Computed values

Task: estimate the r2SCAN result for K3O3Tc (Cmcm).
Answer: largest on-site spin moment (sphere-integrated) 0.90 Bohr magnetons

Task: estimate the r2SCAN result for monoclinic BaIrO3 (C2/m).
Answer: largest on-site spin moment (sphere-integrated) 0.28 Bohr magnetons

Q: What does r²SCAN+U give for brownmillerite Fe2O5Sr2 (Ima2)?
A: The largest on-site spin moment (sphere-integrated) is 3.89 Bohr magnetons and the energy by which the best altermagnetic configuration is favored over the best non-altermagnetic one is -32 meV per magnetic atom.
In the lab, Fe2O5Sr2 (Pnma) shows an ordered moment of 4.5 μB (for Fe, 77 K).

Q: What does r²SCAN+U give for Co2K6O5 (P4_2/mnm)?
A: The largest on-site spin moment (sphere-integrated) is 2.34 Bohr magnetons and the energy by which the best altermagnetic configuration is favored over the best non-altermagnetic one is -53 meV per magnetic atom.

Task: estimate the r2SCAN result for Co3Y2 (Immm).
Answer: largest on-site spin moment (sphere-integrated) 1.77 Bohr magnetons

Task: estimate the r2SCAN result for AlHfMn (Imma).
Answer: largest on-site spin moment (sphere-integrated) 3.25 Bohr magnetons and energy by which the best altermagnetic configuration is favored over the best non-altermagnetic one -29 meV per magnetic atom

Task: estimate the r²SCAN+U result for NiO2Se (P1).
Answer: largest on-site spin moment (sphere-integrated) 1.60 Bohr magnetons

Task: estimate the r²SCAN+U result for CuO4Ru (Pnc2).
Answer: largest on-site spin moment (sphere-integrated) 0.84 Bohr magnetons, splitting between spin-up and spin-down bands averaged over the top 1 eV of filled states 0.092 eV, mean spin splitting ⟨ΔE_s⟩ of the empty bands (lowest 1 eV) 0.060 eV, largest transport spin polarization 48 % and energy by which the best altermagnetic configuration is favored over the best non-altermagnetic one 13 meV per magnetic atom

Q: What does r2SCAN give for AgF2 (Cmce)?
A: The largest on-site spin moment (sphere-integrated) is 0.48 Bohr magnetons, the splitting between spin-up and spin-down bands averaged over the top 1 eV of filled states is 0.040 eV, the mean spin splitting ⟨ΔE_s⟩ of the empty bands (lowest 1 eV) is 0.026 eV and the energy by which the best altermagnetic configuration is favored over the best non-altermagnetic one is 0.6 meV per magnetic atom.
Measurements on AgF2 (Pbca) find an ordered moment of 0.7 μB (for Ag).

Q: What does r2SCAN give for C12Fe8La21Sb7 (Fm-3m)?
A: The largest on-site spin moment (sphere-integrated) is 1.75 Bohr magnetons.

Task: estimate the r²SCAN+U result for MnO5Ti2 (C2/c).
Answer: largest on-site spin moment (sphere-integrated) 4.18 Bohr magnetons, splitting between spin-up and spin-down bands averaged over the top 1 eV of filled states 0.056 eV, mean spin splitting ⟨ΔE_s⟩ of the empty bands (lowest 1 eV) 0.029 eV and energy by which the best altermagnetic configuration is favored over the best non-altermagnetic one 1.1 meV per magnetic atom

Q: What does r²SCAN+U give for CoGaO5Sr2 (Cmc2_1)?
A: The largest on-site spin moment (sphere-integrated) is 2.80 Bohr magnetons and the energy by which the best altermagnetic configuration is favored over the best non-altermagnetic one is -0.9 meV per magnetic atom.

Task: estimate the r2SCAN result for Ti3Ni2Au (P-3m1).
Answer: largest on-site spin moment (sphere-integrated) 0.97 Bohr magnetons

Q: What does r2SCAN give for Ba6Sr3Zn (P2_1/m)?
A: The largest on-site spin moment (sphere-integrated) is 0.14 Bohr magnetons.

Q: What does r²SCAN+U give for 1:2 ordered perovskite Ba3CoNb2O9?
A: The largest on-site spin moment (sphere-integrated) is 2.65 Bohr magnetons.
When it is measured, the ordered moment is 0.97 μB (for Co, 0.24 K, neutron powder diffraction).

Task: estimate the r²SCAN+U result for Ba2MnNbO6 (I4/mmm).
Answer: largest on-site spin moment (sphere-integrated) 3.34 Bohr magnetons